First-principles data

formula & symmetry & system & functional & remark & result & measured \\
\hline
TiAs2S6 & R3, rhombohedral & +1.5% biaxial strain in the (0001) plane, other dimensions held & r2SCAN & - & computed Eg (direct) 1.684 eV & - \\
yttrium scandium aluminum nitride Y2Sc2AlN5 & R3m, rhombohedral & -2% uniaxial strain along [1-100] & rev-vdW-DF2 & doubtful: the gap is so narrow that the bands may be crossed or inverted & computed Eg (direct) 0.899 eV & - \\
Ba2SF2 & P-3m1, trigonal & - & HSE06 & - & computed Eg (direct) 4.579 eV & - \\
calcium zinc phosphide CaZnP & C2/m, monoclinic & +1% uniaxial strain along [010] & evGW0@r2SCAN & - & computed Eg (direct) 1.547 eV & - \\
rubidium sodium indium chloride Rb2NaInCl6 & Fm-3m, cubic & - & HSE06 & - & computed Eg (direct) 4.613 eV; median energy of optical transitions 11.08 eV & - \\
Ca4As2BrI & R-3m, rhombohedral & +1.5% shear strain between [11-20] and [1-100] & r2SCAN0 & - & computed Eg (direct) 3.309 eV & - \\
lithium hexachlorozirconate (Li2ZrCl6) & R-3, rhombohedral & - & HSE06+D3 & - & computed Eg (direct) 5.101 eV & - \\
beryllium zinc selenide BeZnSe2 & Pmn2_1, orthorhombic & - & HSE06 & - & computed Eg (direct) 3.400 eV & - \\
tetragonal magnesium difluoride & - & - & GW (G0W0@PBE) & - & computed Eg (direct) 11.38 eV & band gap 12.2 eV \\
Lu4Se3O4 & Amm2, orthorhombic & - & HSE06 & doubtful: the k-mesh, or the interpolation on it, may be too coarse & computed Eg (direct) 1.715 eV & - \\
Bi2As2STe5 & R3m, rhombohedral & - & rVV10 & - & computed Eg (direct) 0.219 eV & - \\
Zn3CdSe2Te2 & R3m, rhombohedral & +1.5% uniaxial strain along [11-20] & r2SCAN+D3(BJ) & - & computed Eg (direct) 0.432 eV & - \\
K3Br2Cl & Cmcm, orthorhombic & - & DD-r2SCANH & - & computed Eg (direct) 7.859 eV & - \\
calcium platinum oxide Ca2PtO4 & Cmmm, orthorhombic & - & DD-r2SCANH & - & computed Eg (direct) 4.333 eV & - \\
cotunnite HfO2 & Pnma & +1.2% biaxial strain in the (001) plane & HSE06 & - & computed Eg (direct) 5.046 eV; total energy per atom referenced to zero strain 3.905 meV atom⁻¹; mean in-plane stress σ∥ (positive = tensile) 5.151 GPa & unstrained HfO2 (monoclinic, P21/c): smallest direct gap 5.61 eV (powder, 300 K, diffuse reflectance) \\
silver titanium fluoride Ag3TiF7 & R3m, rhombohedral & -2% uniaxial strain along [11-20] & HSE06 & - & computed Eg (direct) 3.438 eV & - \\
Ca4OS3 & Pmn21 & +2.4% shear strain between [100] and [010] & PBE0 & - & computed Eg (direct) 4.581 eV; total energy per atom referenced to zero strain 0.191 meV atom⁻¹; shear stress component 0.102 GPa & - \\
AlAuSiSe4 & I-4, tetragonal & - & r2SCAN & - & computed Eg (direct) 2.006 eV & - \\
rubidium silver yttrium chloride RbAg2YCl6 & R-3, rhombohedral & - & HSE06 & - & computed Eg (direct) 4.740 eV; Hill-averaged shear modulus GH 4.93 GPa; Young's modulus E in the Hill approximation 13.28 GPa; stiffness matrix element C11 26.65 GPa; stiffness matrix element C12 14.35 GPa; stiffness matrix element C13 8.71 GPa & - \\
Mg4N2ClI & R-3m, rhombohedral & - & PBEsol & - & computed Eg (direct) 0.433 eV & - \\
scandium molybdenum nitride ScMoN3 & Pmc2_1, orthorhombic & - & HSE06 & - & computed Eg (direct) 2.477 eV & - \\
Rb2ZrI6 & Fm-3m & - & HSE06 & - & computed Eg (direct) 2.723 eV & - \\
cadmium zinc selenide CdZn3Se4 & R3m, rhombohedral & -2.4% biaxial strain in the (11-20) plane & evGW0@r2SCAN & - & computed Eg (direct) 2.133 eV & CdZn3Se4 (alloy, F-43m): band gap 2.46 eV (film, 15 K, photoluminescence) \\
Na2Cs4AsP & P-6m2, hexagonal & - & PBEsol & - & computed Eg (direct) 0.526 eV & - \\